Calculated properties

Compound, Space group, System, experiment, Theory, Remark, Result
3R-WS2, "R3m, No. 160", "two-dimensional structure, layer count 1", "WS2 (R3m): ionisation energy 5.74 eV (film, 1 layer)", r²SCAN, -, valence band maximum below the vacuum level 5.90 eV
Pd2Te2SeS, Pm, "Cl substituting for Se, 1 in 4", -, PBE, -, substitution energy E_sub -0.11 eV
TiGe2O6, C2, "(001) surface, 5.8 Å film", -, PBE, -, CBM depth below vacuum 4.62 eV
BiSb5Te9, "Cm, No. 8", "two-dimensional structure, 2-layer-thick film", -, PBE+D3(BJ), -, CBM depth below vacuum 4.31 eV
InS, "P63/mmc, No. 194", "two-dimensional structure, 4-layer-thick film", -, PBE, -, CBM depth below vacuum 4.56 eV
InGaAlP3, Imm2, -, -, optB88-vdW, doubtful: it includes the strain energy of another functional's geometry, ΔH_f -0.44 eV per atom
InGa2Al3As6, Pm, "neutral As vacancy (site 3 of 6), 24-atom cell", -, PBEsol, -, average displacement of first-nearest-neighbor atoms away from the defect site -0.158 Å; maximum host-atom displacement Δr_max 0.790 Å
wurtzite GaSb(11-20) surface, "P63mc, No. 186", 4.3 Å thick film, -, PBEsol+D3, doubtful: it includes the strain energy of another functional's geometry, surface energy γ 0.61 J/m2